Within DFT (r2SCAN), carbon-site boron (next to 6 Ti) in GaTiHfC in P3̄m1 (1 in every 8 substituted) is found to have a lattice constant a of 3.195 angstrom, a c lattice constant of 13.66 angstrom, a ⟨d⟩ from the doped site to its 6 NNs of 2.199 angstrom and a relative change in volume per atom of 0.901 %.
A (112̄0) slab of Ge₃Si₂C in P3m1 (t_film = 7.3 Å) was studied in hybrid DFT (HSE06), where its electron affinity χ equals 4.55 eV.
Nb13Au3 in Amm2 was studied in hybrid DFT (HSE06), where its N(E) within ~0.4 eV of EF equals 0.662 states/eV per atom.
Within DFT (PBEsol), the (11-20) surface of MgLa2VO6 in R-3 (8.3 Å film) is found to have a WF of 3.52 eV.
Within r2SCAN+D3(BJ), Mg₂TeCl₂ in R3̄m is found to have an enthalpy of formation of -1.64 eV/atom.
Within r2SCAN+SOC, a (001) slab of Sc₃SeS₂ in Immm (t_film = 16.7 Å) is found to have a WF of 2.91 eV.
Within hybrid DFT (HSE06), TlKRb₂Br₄ in P2/m is found to have a calculated widest gap in the density of states around EF of 4.662 eV and a calculated occupied-unoccupied gap of 4.662 eV.
Neutral interstitial carbon in InPt₆Cr in P4/mmm (supercell of 32 atoms) was studied in DFT (PBEsol), where its N(E) within ~0.4 eV of EF equals 0.848 states/eV per atom, its spin polarisation in the vicinity of the Fermi level equals 44.32 % and its highest spin moment of any atom equals 2.528 μ_B.
A neutral vacancy on the niobium sublattice in Nb₂Ta₄C₃ in P31m (pure-element reservoirs, 27-atom supercell) was studied in r2SCAN+SOC (remark: doubtful: it includes the strain energy of another functional's geometry), where its defect formation enthalpy ΔHf equals 5.05 eV.
A (110) slab of NiHf₂C in Cmcm (t_film = 9.8 Å) was studied in hybrid DFT (HSE06), where its WF equals 3.26 eV.
Within DFT (PBEsol), neutral interstitial boron in Au₄SrSb in F4̄3m (supercell of 24 atoms) is found to have a N(E) within ~0.4 eV of EF of 0.291 states/eV per atom.
Sc₆Y₂Sb₃As₅ in Imm2 was studied in TM, where its calculated band gap Eg equals 0.00 eV.
Within SCAN+rVV10, aluminum-site rhenium (site 2 of 3) in Al₅W in P6₃22 (with 2.5% rhenium) is found to have a N(E) within ~0.4 eV of EF of 0.213 states/eV per atom.
Within vdW-DF3-opt1, a sheet of Cu2MoSe4 is found to have a calculated widest gap in the density of states around EF of 0.941 eV and a calculated occupied-unoccupied gap of 0.941 eV.
CuCoMo₂Nb₂Ti₂ in P4̄m2 was studied in AM05 (remark: doubtful: it includes the strain energy of another functional's geometry), where its ΔE_mix vs. F4̄3m TiNbMoCo and F4̄3m TiNbMoCu equals 13.69 meV atom⁻¹.
A (010) slab of TiZrSi₄ in P1̄ (t_film = 15.1 Å) was studied in rev-vdW-DF2 (remark: doubtful: it includes the strain energy of another functional's geometry), where its surface formation energy equals 1.86 J m⁻².
Within DFT (PBEsol), isoferroplatinum (Pt₃Fe) is found to have a N(E) within ~0.4 eV of EF of 1.116 states/eV per atom, a spin polarisation in the vicinity of the Fermi level of -40.15 %, a highest spin moment of any atom of 3.183 μ_B, a MAE per atom (> 0 for easy axis) of 0.000 meV atom⁻¹, a volumetric magnetocrystalline anisotropy Kmc (positive for easy axis, negative for easy plane) of 0.000 MJ/m³ and an orbital magnetic moment of the most magnetic element of 0.079 μ_B. Experimentally, it has an ordered moment of 3.3 μB (for Fe, neutron diffraction). Experimentally, Pt3Fe (chemically disordered, Fm-3m) has a magnetic anisotropy constant of 0.006 MJ/m³ (film, uniaxial Ku, disordered by ion irradiation).
Within DFT-LDA, a film, in (001) orientation, of CuNiTe (≈12-Å-thick layer with the outermost Cu substituted by Mn, indices in the ordered crystal's lattice basis) is found to have a calculated band gap Eg of 0.00 eV.
A (112̄0) slab of AlTi₄SiN₂ in P6̄m2 (t_film = 5.9 Å) was studied in hybrid DFT (HSE06), where its calculated band gap Eg equals 0.00 eV.
Within r2SCAN+SOC, the (100) surface of SrPtAgGa2 in P4/nmm (4.4 Å film) is found to have a N(E) within ~0.2 eV of EF of 0.493 states/eV per atom.
A (101̄0) slab of Al₂Ir₃Mn in P3̄m1 (t_film = 7.3 Å) was studied in hybrid DFT (HSE06), where its magnetic moment equals 0.75 μB/atom.
Iodine-site bromine (3-fold site) in orthorhombic EuI₂ in Pbca (1 in every 16 substituted) was studied in DFT (r2SCAN), where its calculated widest gap in the density of states around EF equals 1.221 eV and its calculated occupied-unoccupied gap equals 1.221 eV.
Within hybrid DFT (HSE06), the (010) surface of ZrPd2Si2 in Cmc21 (11.2 Å film) is found to have a N(E) within ~0.2 eV of EF of 0.347 states/eV per atom.
Within hybrid DFT (HSE06), Bi₂Ni₂ZrMg in I4̄2d is found to have a calculated band gap Eg of 0.32 eV.
Within DFT (PBEsol), oxygen-site nitrogen (site 2 of 3) in V₂BaO₆ in C2/m (1 in every 36 substituted) is found to have a substitution energy of 4.65 eV.
A film, in (0001) orientation, of Cu₃Pd₃Cr (≈11-Å-thick layer with the outermost Cr substituted by Mn, indices in the ordered crystal's lattice basis) was studied in HISS, where its N(E) within ~0.2 eV of EF equals 0.250 states/eV per atom, its spin polarisation in the vicinity of the Fermi level equals 22.53 % and its highest spin moment of any atom equals 4.503 μ_B.
Within DFT (PBEsol), a neutral Pd vacancy in Mg3YPd4 in P4/mmm (32-atom cell) is found to have a N(E) within ~0.4 eV of EF of 0.403 states/eV per atom.
Within DFT (r2SCAN), MgLaAg in P-62m is found to have a N(E) within ~0.4 eV of EF of 0.889 states/eV per atom.
Within DFT (r2SCAN), Co₉B₂CSn₃ in P3̄m1 is found to have a N(E) within ~0.4 eV of EF of 0.785 states/eV per atom.
Within optB88-vdW, Ga₂CuPt₄La in R3̄m is found to have a N(E) within ~0.4 eV of EF of 0.401 states/eV per atom.
Within DFT (r2SCAN), a (010) slab of ZnCd₂PbSe₄ in Cm (t_film = 8.5 Å) is found to have a calculated band gap Eg of 1.80 eV.
Within hybrid DFT (HSE06), a neutral vacancy on the palladium sublattice (next to 6 Cu and 6 Pd) in Cu₂Pd₇ in P3̄1m (supercell of 27 atoms) is found to have a N(E) within ~0.4 eV of EF of 0.817 states/eV per atom.